We ran r²SCAN on Ir5ScKGe2 [P4/mmm] and found that its shear modulus of elasticity is 54 GPa and its elastic modulus (E) is 129 GPa.

When the cobalt arsenide (001) surface [Pnma] is calculated with r²SCAN, the work function φ is 4.98 eV.

We ran r2SCAN+D4 on PtNiP4 [P-1] and found that its magnetic moment is 0.00 μ_B/atom.

When Ta3ZrN6 [P1] is calculated with r²SCAN, the volume per atom is 13.2 Å3/atom.

We ran band alignment in G0W0 (on r2SCAN's bands) on the niobium pentoxide (001) surface [Pmmn] (remark: about 1.7 eV less on a face of like energy) and found that its IP (G0W0) is 9.57 eV and its one-shot GW electron affinity at the most stable facet is 5.62 eV. Experiment gives Nb2O5 (phase not stated) an ionisation energy of 7.79 eV and an electron affinity of 4.25 eV (from conduction band minimum versus vacuum).

We ran r²SCAN on the AlCuLa4As2F2 (0001) surface [P6_3/mmc] and found that its work function φ is 1.69 eV.

We ran r²SCAN on Au3Zr6C4 [R-3m] and found that its formation enthalpy is -0.85 eV atom⁻¹.

We ran r2SCAN+U+rVV10 on the copper metaphosphate (100) surface [C2/c] and found that its specific surface energy is 0.86 J m⁻².

We ran r²SCAN on the Al9Cu5Fe15 (010) surface [Cmmm] (slab: large) and found that its adsorption energy E_ads of H at the r2SCAN level is -0.20 eV, its adsorption energy E_ads of S at the r2SCAN level is -2.01 eV and its hydrogen adsorption energy minus sulfur adsorption energy with the r2SCAN meta-GGA functional is 1.82 eV.

We ran GGA-PBEsol on Zn2Ir2B [P4/mbm] and found that its K0 is 220 GPa.

When NdCsTe2 [Fd-3m] is calculated with HSE (remark: 4f levels left out), the calculated VBM–CBM gap is 1.66 eV.

When Pt3PdBa4Si4 [P-6m2] is calculated with r²SCAN, the K0 is 72 GPa.

When Zr2CS [R-3m] is calculated with r²SCAN, the volume per atom is 15.7 Å3/atom. As measured, Zr2CS (P63/mmc) has a volume of 15.12 Å³/atom (diffraction).

When the Zr2KO2N (0001) surface [P-6m2] is calculated with r²SCAN, the specific surface energy is 0.42 J m⁻².

We ran r²SCAN on Au2LaKSb2 [P6_3/mmc] and found that its volume per atom is 29.5 Å3/atom.

When CuK2As [Cmcm] is calculated with r2SCAN+rVV10, the formation enthalpy is -0.45 eV atom⁻¹.

We ran HSE on half-Heusler IrZrAs [F-43m] and found that its calculated smallest direct band-gap energy Eg,dir is 1.06 eV and its calculated Eg^SOC is 0.87 eV.

We ran r2SCAN, against HSE06's band edges on As_{Se} in Al2BeZn5Cu2Se4S6 [C222] and found that its acceptor ionisation energy (EA − EV) is 0.45 eV, its deepest defect energy level (above the VBM or below the CBM, whichever is closer) is 0.45 eV, its peak position of the acceptor luminescence band is 2.21 eV and its classical barrier for nonradiative carrier capture is 4.43 eV.

We ran r²SCAN on Cu6Pt4Ni4Sb5 [I-4] and found that its formation enthalpy is -0.10 eV atom⁻¹.

We ran r²SCAN on neutral V_{O} in SnHfO4 [P2_12_12] and found that its M_tot(with vacancy) − M_tot(pristine) is 0.00 Bohr magnetons.

When ReTi5Mg2N8 [Immm] is calculated with r²SCAN, the formation enthalpy is -1.50 eV atom⁻¹.

When Y14H3O14F11 [R3] (site: Y1) is calculated with an estimate of Ce³⁺'s light (PBEsol ΔSCF and a learned potential's force constants), the estimated Stokes shift of the Ce³⁺ emission is 0.20 eV and the predicted full width at half maximum of each of the two Ce³⁺ emission sub-bands at room temperature is 231 meV.

We ran r²SCAN on the (10-5) surface of Hg3Zn7Si10As20 [C2] and found that its specific surface energy is 0.68 J m⁻².

When the (111) surface of Fe8Ga [C2/m] is calculated with r²SCAN, the work function φ is 4.06 eV.

We ran r²SCAN on the tetragonal silver(II) oxide (001) surface and found that its specific surface energy is 0.88 J m⁻².

We ran an estimate of Ce³⁺'s light (r2SCAN+U ΔSCF and a learned potential's force constants) on Ba2Sr3Ca(BO3)4 [P2/m] and found that its estimated Stokes shift of the Ce³⁺ emission is 0.49 eV and its predicted full width at half maximum of each of the two Ce³⁺ emission sub-bands at room temperature is 297 meV.

When Re2W7B4C7 [P-6m2] is calculated with r²SCAN, the shear modulus of elasticity is 300 GPa and the elastic modulus (E) is 715 GPa.

When ZrGe7O16 [C2] is calculated with GGA-PBEsol, the volume per atom is 16.3 Å3/atom.

When YSiTe3 [P2_1/c] is calculated with DD-RSH-CAM with spin-orbit coupling, the calculated VBM–CBM gap is 1.77 eV.

When Th4Te5 [I4/m] is calculated with r²SCAN, the magnetic moment is 0.00 μ_B/atom.

We ran r²SCAN on ZnMg2N2 [Ibca] and found that its magnetic moment is 0.00 μ_B/atom.

When Sr2CaONF [Pnma] is calculated with HSE, the calculated smallest direct band-gap energy Eg,dir is 2.97 eV, the calculated Eg^SOC is 2.97 eV, the crystallographic density Dx is 4.26 g/cm^3 and the energy relative to competing phases is 62 meV atom⁻¹.